DFT results

Crystal, Space group, Case, Method, Atomic volume [Å3/atom], observed
ilmenite-type MnSnO3, R-3, -, PBEsol, 11.9, volume = 12.02 Å³/atom (diffraction)
barium calcium magnesium phosphide (BaCaMg4P4), "P2/m, no. 10", +1% isotropic strain within the (100) plane, PBEsol, 23.2, -
cassiterite (tin dioxide), -, -1.6% isotropic strain within the (001) plane, PBEsol, 12.0, unstrained SnO2 (P42/mnm): volume = 11.97 Å³/atom (diffraction)
HfZr2Ti3N6, Cm, -, r²SCAN, 10.8, -
alpha-Al2S3, P61, -, PBE, 22.0, -
lanthanum silicide (La3Si7), "Cmmm, no. 65", -, PET-MAD-S 1.6 (machine-learned potential), 22.0, -
Pb4SnS5, I4/mmm, -, r²SCAN+rVV10, 25.8, -
Re2AgZn, P4/mmm, -, PBE, 15.3, -